DFT results

compound, space group, system, expt., method, result
Ag5BiTe6, C2/m, -, -, r²SCAN+rVV10, DOS at the Fermi level 0.53 per eV per atom
Np₂VCl₈, "C2/m, no. 12", Np-237 Mossbauer data, -, r²SCAN+rVV10, neptunium isomer shift referenced to NpAl₂ 30 mm/s
Rh2AuZn3, P4/mmm, -, -, DFT (r2SCAN), partial DOS of Rh 4d states at EF per eV and Rh atom 0.41; partial DOS of Au 5d states at EF per eV and Au atom 0.041; partial DOS of Zn 3d states at EF per eV and Zn atom 0.010
BaAgGa, "C2/m, no. 12", -, -, DFT (r2SCAN), DOS at the Fermi level 0.41 per eV per atom
Ga2O3, Ia-3, -, "Ga2O3 (C2/m): volume 10.44 Å³/atom (273 K, diffraction)", DFT (r2SCAN), atomic volume 9.9 Å³ per atom
Li₉Mg₃(PO₄)₄F₃, "P6₃, no. 173", -, -, DFT (r2SCAN), average electron effective mass 0.61 m₀
K2Pa2O5F2, I4/mmm, -, -, DFT (r2SCAN), theoretical minimum vertical gap between the valence and conduction bands 3.32 eV; theoretical electronic band gap Eg with SOC included 2.53 eV
CuSbTe3, P21/m, -, -, r²SCAN+rVV10, volume-normalised absorption cross-section of a small spherical particle in water over 400–700 nm 14 μm²/μm³; volume-normalised absorption cross-section of a small spherical particle in water over 700–1350 nm 4.8 μm²/μm³